{"compound": "RuTiSr2O6", "space_group": "P4/mmm, tetragonal", "method": "DFT (LDA)", "remark": "doubtful", "magnetic moment per atom [μB/atom]": 0.00}
{"compound": "Ni4Cr3MgO12", "space_group": "Im-3, cubic", "method": "DFT (r2SCAN)", "magnetic moment per atom [μB/atom]": 0.60}
{"compound": "SmAlGe", "space_group": "I41md", "method": "DFT (PBE)", "magnetic moment per atom [μB/atom]": 1.94}
{"compound": "potassium nonachlorodimolybdate(III)", "space_group": "P63/mmc, hexagonal", "system": "(0001) plane strained biaxially by +3.6%", "method": "DFT (PBE)", "magnetic moment per atom [μB/atom]": 0.29}
{"compound": "MgCu2-type Fe2Zr", "system": "under uniaxial strain of -2.25% in the [110] direction", "method": "optB88-vdW", "magnetic moment per atom [μB/atom]": 0.90, "observed": "unstrained Fe2Zr (Fd-3m): saturation moment per atom 1.047 μB (4.2 K, saturation magnetization)"}
{"compound": "A-site-ordered spinel Cr4GaCuS8", "method": "DFT (LDA)", "magnetic moment per atom [μB/atom]": 0.84}
{"compound": "CrNiCl6", "space_group": "R3", "method": "rev-vdW-DF2", "remark": "not the ground state", "magnetic moment per atom [μB/atom]": 0.24}
{"compound": "NbTa2VO8", "space_group": "Cmmm, orthorhombic", "method": "rSCAN", "magnetic moment per atom [μB/atom]": 0.30}
{"compound": "MnLiF3", "space_group": "R-3, rhombohedral", "system": "-1.5% (11-20) biaxial strain, out-of-plane dimension fixed", "method": "DFT (r2SCAN)", "magnetic moment per atom [μB/atom]": 0.00}
{"compound": "grattarolaite (Fe3PO7)", "space_group": "R3m", "method": "DFT (PBEsol)", "remark": "not the ground state", "magnetic moment per atom [μB/atom]": 1.36}
{"compound": "Tl3Eu7C2", "space_group": "Cmmm, orthorhombic", "method": "PBE+U", "magnetic moment per atom [μB/atom]": 4.25}
{"compound": "Bi2RuFeO6", "space_group": "R3", "method": "DFT (r2SCAN)", "magnetic moment per atom [μB/atom]": 0.41}